Computed values

1. Ba2NiTeO6 (#164): r2SCAN+U volume 15.1 Å3/atom [experiment: Ba2NiTeO6 (R-3m): volume 13.87 Å³/atom (diffraction)]
2. Cu2SnBr6 (#2): G0W0 with the Wannier-Mott model (from r2SCAN) (remark: with the Wannier-Mott model standing in for that equation) theoretical optical band gap (G0W0-BSE) 0.38 eV
3. Mn4F13 (#1): r2SCAN+rVV10 theoretical smallest direct gap 0.67 eV
4. CsPaSe3 (#63): r2SCAN+rVV10 volume 33.3 Å3/atom